At the r²SCAN level, Pr3Pt3Sb4 (I-43d) (remark: 4f moments left out) shows a magnetic moment per atom of 0.00 μB/atom. According to r2SCAN+U, CuF7RaZn (P21/c) has a magnetic moment per atom of 0.00 μB/atom. According to HSE06+D3, Bi3InS6 (R3m) has a highest Γ-point phonon frequency without LO–TO splitting (HSE06) of 291 cm⁻¹, a HSE06 intensity of the strongest IR band as a share of the total IR intensity of 47 %, a maximum IR mode intensity calculated with HSE06 of 3563 km/mol per formula unit, a volume-normalised total infrared band strength at the HSE06 level of 31.86 km/mol per Å³ and a HSE06 frequency of the most intense IR mode of 110 cm⁻¹. According to HSE, AgGaSeTe (I212121) has a calculated smallest direct gap of 1.28 eV, a bandgap calculated with spin–orbit coupling (SOC) of 1.10 eV, a ρ of 5.71 g/cm³ and a signed distance to the hull of all other phases (positive above) of 14 meV atom⁻¹. According to AMSET without the carriers' screening of phonons (r2SCAN's bands fitted to HSE06's, with spin-orbit coupling), HgMg3Te4 (I-42m) (temperature: 900, bands: hse06, carriers: holes, doping: 19) has a hole mobility at 900 K (AMSET) of 6 cm²/(V s), a μh (AMSET, 900 K, second-best axis) of 6 cm²/(V s), a fraction of hole scattering due to polar phonons in the pure crystal at 900 K of 94 %, a Fröhlich scattering rate for holes in the pristine material at 900 K of 326.5 per ps, a hole drift mobility μ computed using AMSET at a carrier density of 10¹⁹ cm⁻³ and 900 K of 5 cm²/(V s) and a p-type conductivity at p = 10¹⁹ cm⁻³ and 900 K (AMSET) of 9 S/cm. At the HSE06+D3 level, Ga2S3 (P-3m1) shows a calculated VBM–CBM gap of 2.57 eV. In experiments on Ga2S3 (α), the optical gap is 3.42 eV (77 K). According to r2SCAN+rVV10, Pd6Se (Pnma) has a volume per atom of 15.7 Å³/atom. According to Boltzmann equation in r2SCAN+rVV10, BeTe4Zn3 (P-43m) has a lattice thermal conductivity anisotropy ratio κ_max/κ_min at 300 K (BTE, r2SCAN) of 1.00, a worst-direction phonon thermal conductivity kph at 300 K (Boltzmann transport, r2SCAN) of 16.46 W m⁻¹ K⁻¹, a r2SCAN+vdW average phonon linewidth-to-frequency ratio at 300 K of 0.7 % and an orientation-averaged phonon thermal conductivity at 300 K from r²SCAN Boltzmann transport calculations of 16.46 W m⁻¹ K⁻¹. At the r²SCAN level, GaMo4Te4Se4 (F-43m) shows a volume per atom of 23.8 Å³/atom. Experiment gives it a volume of 23.03 Å³/atom (diffraction). At the r2SCAN+rVV10 level, AgAl3Sb2Te2 (P-4m2) shows a volume per atom of 29.8 Å³/atom. According to r2SCAN+rVV10, SrAlF5 (P21/c) has a shear modulus G of 37 GPa and a Young's modulus E of 95 GPa. At the perturbation theory (r2SCAN) level, AlCuSeTe (Cc) shows an ε∞ used in AMSET of 7.9. According to strained cells' stresses (r2SCAN), InRbTe2 (I4/mcm) has a longitudinal modulus M passed to AMSET of 32 GPa. At the Meep, on r2SCAN level, Au3BaBi3 (P63/m) shows a contrast for dense lines and spaces on the mask of 94.3 % and a mask's best-focus shift between two pitches of 10.8 nm. According to r²SCAN, OsSb2Zr6 (P-62m) has an incompressibility of 124 GPa. At the r²SCAN level, O9Ta2Zn4 (P-3c1) shows an E_f of -2.30 eV per atom. According to r2SCAN+rVV10, from the optical spectrum, MAX-phase GaNTi2 has a free-carrier plasma frequency ωp of 3.80 eV. At the Boltzmann equation in r2SCAN level, GaGeO3 (P-31m) shows a coherence fraction κC/(κP + κC) at 300 K from r2SCAN BTE calculations of 1.59 %, a lattice thermal conductivity anisotropy ratio κ_max/κ_min at 300 K (BTE, r2SCAN) of 1.49, a minimum over directions of the r2SCAN lattice thermal conductivity (LTC) at 300 K of 20.2 W m⁻¹ K⁻¹, a r2SCAN BTE mode-averaged phonon linewidth normalized by frequency at 300 K of 1.28 % and an orientation-averaged phonon thermal conductivity at 300 K from r²SCAN Boltzmann transport calculations of 26.80 W m⁻¹ K⁻¹. At the MPB, on r2SCAN+rVV10 with the gap of HSE06 level, In2K2Te3 (C2/m) shows a lower wavelength bound of a waveguide's anomalous-dispersion regime of 944 nm. At the HSE level, GdFeO3-type AlErO3 (remark: 4f levels left out) shows a calculated smallest direct gap of 7.80 eV and a bandgap calculated with spin–orbit coupling (SOC) of 7.70 eV. At the r²SCAN level, Zr3Fe8Sn (R3m) shows a shear modulus G of 79 GPa and a Young's modulus E of 201 GPa. At the HSE level, Nb2Se9 (P-1) shows a calculated smallest direct gap of 1.52 eV. According to r2SCAN+rVV10, Ce3SbTe2 (P-3m1) has a volume per atom of 33.1 Å³/atom. At the HSE level, GdMnO3 (Pnma) shows a highest Γ-point phonon frequency without LO–TO splitting (HSE06) of 666 cm⁻¹, a maximum IR mode intensity calculated with HSE06 of 767 km/mol per formula unit, a volume-normalised total infrared band strength at the HSE06 level of 75.17 km/mol per Å³, a HSE06 intensity of the strongest IR band as a share of the total IR intensity of 18 % and a HSE06 frequency of the most intense IR mode of 371 cm⁻¹. At the Meep, on r2SCAN+rVV10 level, Sn4SbSe7 (P-3m1) shows an extinction ratio of the wire-grid polariser at a wavelength of 248 nm of 23.6 dB and an optical transmission through the wire-grid polarizer (WGP) at 248 nm of 46 %. At the r²SCAN level, Ag2In2S3Te (C2) shows a r2SCAN Boltzmann-transport lattice thermal conductivity κl along the best-conducting direction at 300 K of 0.94 W m⁻¹ K⁻¹. At the r2SCAN with the gap of HSE06, with independent particles level, O12WY6 (R-3) shows a max. principal optical refractive index extrapolated to zero photon energy of 2.02 and a single-oscillator energy E0 of 9.2 eV. At the r²SCAN level, CoO6P2 (C2/c) shows a magnetic moment per atom of 0.00 μB/atom. At the r²SCAN level, the (110) HfO4Rb4 surface (P-1) shows an E_surf of 0.34 J/m². According to r2SCAN+U, the (011) GdO16V4Y3 surface (C222) has an E_surf of 0.63 J/m². According to r²SCAN, MgO3Zr (R-3) (temperature: 300) has a r2SCAN Boltzmann-transport lattice thermal conductivity κl along the best-conducting direction at 300 K of 9.28 W m⁻¹ K⁻¹, a r2SCAN-BTE orientationally averaged lattice thermal conductivity at 300 K in the isotopically pure limit of 9.07 W m⁻¹ K⁻¹, a Γ_4ph/Γ_total of heat-carrying phonons at 300 K (r2SCAN, BTE) of 4.5 %, a phonon mean-free-path at a normalised accumulated thermal conductivity of 0.5 at 300 K (Peierls–Boltzmann equation, r²SCAN) of 61.8 nm, a lattice contribution to the thermal conductivity along a at 300 K (Boltzmann transport, r2SCAN functional) of 8.76 W m⁻¹ K⁻¹ and a κL along b at 300 K (r2SCAN, phonon BTE) of 8.76 W m⁻¹ K⁻¹. According to r2SCANh, O'3-NaNiO2 has a largest atom-resolved magnetic moment of 0.90 μ_B, a magnetization of 0.00 T and a lowest energy among non-FM spin configurations, referenced to FM of -2 meV per magnetic atom. As measured, NaNiO2 (C2/m) has an ordered moment of 1 μB (monoclinic Jahn-Teller distorted layered structure, powder, for Ni, neutron diffraction).